full matrix elements in PBEsol, on HSE06's bands gives zincblende Sn0.5Si0.5 (carriers: electrons) a μn computed using full matrix elements of 820 cm² V⁻¹ s⁻¹.
r²SCAN, for the best-conducting or the mean polarisation gives Li2BaY2Sc2Te6 [R-3m] (remark: above a zero of ε1 at 1.71 eV that is too damped to count) a lowest plasmon energy for the electric field along the most conductive direction or averaged over directions of 14.38 eV.
r²SCAN+rVV10 gives AlSi2C2N [P3m1] a computed band-gap energy of 1.9 eV.
r2SCAN gives the Li2In3Sn3(01-12) surface [R-3m] a workfunction of 3.8 eV.
HSE06 predicts that Y5Bi2O6F9 [Pc] (temperature: 300) has a HSE06 κph(300 K) along the crystallographic c axis from the Peierls–Boltzmann equation of 1.72 W m-1 K-1.
r2SCAN predicts that BaIrF6 [R-3] has an average volume per atom of 14 Å^3/atom. When it is measured, the volume is 14.38 Å³/atom (293 K, diffraction).
ensemble Monte Carlo (on r²SCAN's valleys corrected by HSE06) predicts that CuAu-ordered In0.5Ga0.5P has an electron vd (20 kV/cm) of 1.76 10⁷ cm/s.
Boltzmann equation in the hybrid HSE06, with Ge's mass set to 118.7 predicts that ordered Sn0.5Ge0.5O2 [Cmmm] (temperature: 300, grain: 20, mass of: Ge, mass: 118.7) has a coherence fraction κC/κL at room temperature (HSE06 phonon BTE, one element's mass changed) of 0.78 %, a four-phonon scattering fraction for heat-carrying phonons at room temperature (BTE, HSE06, one element's mass changed) of 3.3 %, a κL-weighted median phonon MFP at room temperature (HSE06 BTE, one element's atomic mass modified) of 65.1 nm, an a-axis lattice thermal conductivity at room temperature (BTE, HSE06, atomic mass of one element modified) of 26.57 W m-1 K-1, a lattice thermal conductivity along the b axis at room temperature from the Boltzmann transport equation in HSE06 with the atomic mass of one element changed of 31.04 W m-1 K-1 and a c-axis κL at room temperature (HSE06, phonon BTE, one element's mass modified) of 36.96 W m-1 K-1.
r²SCAN+D4 gives the (201) surface of C2H6B2F2 [P-1] an E_surf of 0.1 J/m².
r²SCAN's bands fitted to HSE06's (with spin-orbit coupling) gives Li3ScTi4Co2Ni3Ge5 [C2] (temperature: 600, bands: hse06, doping: 21) a band gap Eg used in the calculation (HSE06 including spin–orbit interaction, overlap counted as negative) of 1.12 eV.
r²SCAN+U gives Lu7BiMo4O24 [C2] a formation energy from the elements of -2.9 eV/atom.
r2SCAN gives aluminum tantalate [I41md] a compression modulus of 238 GPa.